| Formula | Space group | System | Functional | Remark | Result | expt. |
|---|---|---|---|---|---|---|
| SeO2 | P42/mbc | -3.6% uniaxial strain along [100], other dimensions held | PBE0 | - | threshold energy for strong absorption (10 per micrometer) 6.118 eV; R(589 nm) 10.75 %; refractive index at a wavelength of 589 nm 1.976; optical constant k at λ = 589 nm 0.000; refractive index at a wavelength of 193 nm 2.895; optical constant k at λ = 193 nm 0.430 | unstrained SeO2 (P42/mbc): refractive index 1.76 (at 589 nm) |
| La4Zn4Al3In | Pm | - | CHGNet 0.3.0 (machine-learned potential) | - | cell volume per atom 24.0 Å3/atom | - |
| 4H hexagonal Ag | - | ε = -3% along [0001], all other strain components zero | SCC-DFTB (tight binding) | doubtful: the k-mesh, or the interpolation on it, may be too coarse | strain energy 8.406 meV atom⁻¹; uniaxial stress σ (positive in tension) -4.532 GPa | - |
| Au2InBi2 | P63/mmc | at p = 2 GPa | GGA-PBEsol | - | near-Fermi-level density of states (DOS, window half-width ≈ 0.2 eV) 0.339 states/eV per atom | - |
| HfSn4Se10 | P-3m1 | uniaxial strain ε = -3% along [1-100] | HSE06+D3 | - | mean lateral strain ε_lat 0.762 % | - |
| Hf2V2SiGe | I4mm | - | PBEsol+DMFT | - | largest long-lived d-shell local moment in the paramagnetic state 0.211 μB; largest equal-time local magnetic moment of any d shell 1.852 μB; quasiparticle mass renormalization 1.201 | - |
| HfZrO2Se2 | Pmm2 | - | PET-MAD-S 1.6+D3(BJ) (machine-learned potential) | - | cell volume per atom 19.7 Å3/atom | - |
| SrPtO3 | P6322 | - | MACE-MPA-0 (machine-learned potential) | - | Voigt–Reuss–Hill shear modulus 37.14 GPa; Young's modulus (Voigt–Reuss–Hill average) 97.12 GPa; elastic stiffness constant C11 113.3 GPa; elastic stiffness constant C12 65.88 GPa; elastic stiffness constant C13 45.82 GPa; elastic stiffness constant C33 238.7 GPa | - |
| NiAgCu6 | P2/m | at p = 7.5 GPa | GGA-PBEsol | - | theoretical bandgap energy 0.00 eV | - |
| Mg2CdZnTe4 | I-42m | ε_biax = +2% in the (001) plane | r²SCAN | - | cell volume per atom 33.2 Å3/atom | - |
| CdSr2RhO5 | Immm | - | PBEsol+DMFT | - | largest long-lived d-shell local moment in the paramagnetic state 0.271 μB; largest equal-time local magnetic moment of any d shell 1.358 μB; quasiparticle mass renormalization 1.304 | - |
| Cu3AuS2 | R32 | - | r²SCAN | - | lowest Γ-point phonon frequency excluding acoustic modes (imaginary reported as negative) 26.28 cm^-1 | - |
| La2YNi9 | R-3m | - | PET-OMat-S (machine-learned potential) | - | elastic stiffness constant C44 43.89 GPa; ν_H 0.334; longitudinal wave speed c_L in a polycrystal 4.611 km s⁻¹; polycrystalline transverse sound velocity 2.304 km s⁻¹; Debye temperature derived from elastic moduli 312.6 K | - |
| YPtPO | P4/nmm | - | GGA-PBEsol | - | calculated density 8.757 g/cm^3; mean nearest-neighbor separation 2.327 Å; lattice constant a 4.061 Å; cell parameter along the c axis 7.612 Å; mean distance between the yttrium site and the 4 closest atoms 2.262 Å | - |
| Co5Si6 | Immm | - | r²SCAN | - | ΔE_f -0.34 eV atom⁻¹ | - |
| Fr2NiH4 | I4/mmm | at p = 4.5 GPa | HSE06 | - | theoretical direct gap E_g,dir 2.903 eV; median photon energy of the optical transitions 9.527 eV | - |
| Cs2NaZnF6 | Fm-3m | ε_biax = +0.5% in the (111) plane | r²SCAN | - | strain energy 0.211 meV atom⁻¹; avg. in-plane stress (+ = tension) 0.401 GPa | - |
| FeCoAl | I4mm | - | HSE06 | - | magnetic moment 1.42 Bohr magnetons per atom | - |
| Mg2LuSbO6 | C2/m | - | MACE-MPA-0 (machine-learned potential) | - | cell volume per atom 12.0 Å3/atom | - |
| Ag2SiS3 | Cc | - | PET-OMat-S (machine-learned potential) | - | lowest Γ-point phonon frequency excluding acoustic modes (imaginary reported as negative) 25.12 cm^-1 | - |
| C12H12Cl4N2Pd | P-1 | - | rVV10 | - | cell volume per atom 11.5 Å3/atom | volume 11.74 Å³/atom (193 K, diffraction) |
| MgHg6Te7 | R3m | - | SOGGA11-X | - | theoretical bandgap energy 1.49 eV | - |
| VNiSi3 | Cmmm | - | r²SCAN | - | theoretical bandgap energy 0.00 eV | - |
| C14H14N4O6 | P-1 | at 3 GPa | HSE06+D3(BJ) | doubtful | effective mass of electrons 2.97 m₀ | - |
| Cd3HfRh8 | P3m1 | - | MS-B86bl | doubtful: it includes the strain energy of another functional's geometry | ΔE_f -0.19 eV atom⁻¹ | - |
| Sr2AlBiO6 | I4/m | - | SevenNet-0 (machine-learned potential) | without LO-TO splitting | ω_max(Γ) 630 cm^-1 | - |
| Au6SnBi | Pmm2 | - | AM05 | - | near-Fermi-level density of states (DOS, window half-width ≈ 0.2 eV) 0.324 states/eV per atom | - |
| Rb2Na2Cu2SbP | Pm | - | r²SCAN | - | median photon energy of the optical transitions 3.504 eV | - |
| Mg2Cd5ZnO8 | P4mm | - | r2SCAN+rVV10 | - | near-Fermi-level density of states (DOS, window half-width ≈ 0.4 eV) 0.151 states/eV per atom | - |
| Sr4AgCu3 | Pmm2 | uniaxial strain ε = -0.5% along [100] | r²SCAN | - | cell volume per atom 29.1 Å3/atom | - |
| Ca5In4Al | P4/mmm | at the lattice parameters of Ca5Mg4Al | GGA-PBEsol | - | K_0 27 GPa | - |
| Sc3In3WO12 | R3 | - | G0W0+BSE | - | E_b (lowest direct exciton) 0.893 eV; lowest optically allowed excitonic transition energy 4.377 eV; n(589 nm) with excitonic effects 2.283 | - |